{"compound": "SnSiO4", "space_group": "Cmmm", "method": "SevenNet-l3i5 (machine-learned potential)", "shear modulus (Hill average) [GPa]": 122.0, "Young's modulus (Hill average) [GPa]": 308.0}
{"compound": "ordered W0.5Mo0.5Te2", "space_group": "P-6m2, hexagonal", "method": "r²SCAN+rVV10", "shear modulus (Hill average) [GPa]": 30.89, "Young's modulus (Hill average) [GPa]": 73.75, "elastic constant C11 [GPa]": 133.2, "elastic constant C12 [GPa]": 30.48, "elastic constant C13 [GPa]": 11.83}
{"compound": "AlW2", "space_group": "Fmmm, orthorhombic", "method": "EAM (force field)", "remark": "doubtful: it relaxed to a cell whose proportions differ from the given one's by over 8%", "shear modulus (Hill average) [GPa]": 65.69, "Young's modulus (Hill average) [GPa]": 171.8, "Poisson's ratio (Hill average)": 0.308, "longitudinal speed of sound in a polycrystal [km/s]": 4.255, "transverse speed of sound in a polycrystal [km/s]": 2.242, "elastic Debye temperature [K]": 291.9}
{"compound": "SrS (strontium sulfide)", "space_group": "Fm-3m, cubic", "system": "on the lattice of SrSe", "method": "GGA-PBE", "shear modulus (Hill average) [GPa]": 24.69, "Young's modulus (Hill average) [GPa]": 57.32, "elastic constant C11 [GPa]": 58.24, "elastic constant C12 [GPa]": 13.11, "elastic constant C44 [GPa]": 26.22}
{"compound": "Cu4Al3GaO8", "space_group": "P-3m1", "method": "MACE-MPA-0 (machine-learned potential)", "shear modulus (Hill average) [GPa]": 68.76, "Young's modulus (Hill average) [GPa]": 180.3, "elastic constant C11 [GPa]": 252.7, "elastic constant C12 [GPa]": 82.73, "elastic constant C13 [GPa]": 86.55, "elastic constant C33 [GPa]": 464.6}
{"compound": "PdInSn", "space_group": "P3m1, trigonal", "method": "PET-OMat-S (machine-learned potential)", "shear modulus (Hill average) [GPa]": 22.40, "Young's modulus (Hill average) [GPa]": 60.17, "elastic constant C11 [GPa]": 92.49, "elastic constant C12 [GPa]": 57.49, "elastic constant C13 [GPa]": 31.98, "elastic constant C33 [GPa]": 150.8}
{"compound": "YInN2", "space_group": "R-3m, rhombohedral", "method": "PET-MAD-S 1.6 (machine-learned potential)", "shear modulus (Hill average) [GPa]": 84.66, "Young's modulus (Hill average) [GPa]": 220.4, "elastic constant C11 [GPa]": 334.8, "elastic constant C12 [GPa]": 121.2, "elastic constant C13 [GPa]": 105.9, "elastic constant C33 [GPa]": 330.1}
{"compound": "Pt4B3", "space_group": "C2/c, monoclinic", "method": "PET-OMat-S (machine-learned potential)", "shear modulus (Hill average) [GPa]": 59.96, "Young's modulus (Hill average) [GPa]": 163.8, "Poisson's ratio (Hill average)": 0.366, "longitudinal speed of sound in a polycrystal [km/s]": 4.248, "transverse speed of sound in a polycrystal [km/s]": 1.954, "elastic Debye temperature [K]": 284.1}
{"compound": "Cs2Sc2SO3", "space_group": "R-3m, rhombohedral", "method": "SevenNet-0 (machine-learned potential)", "shear modulus (Hill average) [GPa]": 9.51, "Young's modulus (Hill average) [GPa]": 26.73, "elastic constant C11 [GPa]": 72.80, "elastic constant C12 [GPa]": 39.38, "elastic constant C13 [GPa]": 31.96, "elastic constant C33 [GPa]": 69.69}
{"compound": "wurtzite mercury telluride", "method": "BLYP", "shear modulus (Hill average) [GPa]": 11.55, "Young's modulus (Hill average) [GPa]": 31.44, "elastic constant C33 [GPa]": 65.97, "elastic constant C44 [GPa]": 11.01, "transverse speed of sound in a polycrystal [km/s]": 1.290, "elastic Debye temperature [K]": 127.2, "measured": "HgTe (F-43m): shear modulus 14.7 GPa, Young's modulus 39.4 GPa (290 K, Hill average from single-crystal stiffnesses), Debye temperature 141.5 K"}
{"compound": "CoCu", "space_group": "C2/m, monoclinic", "method": "MACE-MPA-0 (machine-learned potential)", "shear modulus (Hill average) [GPa]": 69.01, "Young's modulus (Hill average) [GPa]": 180.7, "Poisson's ratio (Hill average)": 0.309, "longitudinal speed of sound in a polycrystal [km/s]": 5.302, "transverse speed of sound in a polycrystal [km/s]": 2.788, "elastic Debye temperature [K]": 411.8}
{"compound": "NbN (niobium nitride)", "space_group": "I4_1md, tetragonal", "method": "rev-vdW-DF2", "shear modulus (Hill average) [GPa]": 232.1, "Young's modulus (Hill average) [GPa]": 560.4, "elastic constant C11 [GPa]": 690.1, "elastic constant C12 [GPa]": 148.2, "elastic constant C13 [GPa]": 146.9, "measured": "NbN (hexagonal epsilon, P63/mmc): Young's modulus 510 GPa (ceramic, 300 K, ultrasonic measurements); NbN (hexagonal epsilon-NbN, P63/mmc): shear modulus 200.5 GPa (ceramic, 300 K, ultrasonic interferometry)"}